r²SCAN gives bcc tantalum metal an average volume per atom of 18 Å3/atom. In the lab, it shows a volume of 18.06 Å³/atom (diffraction).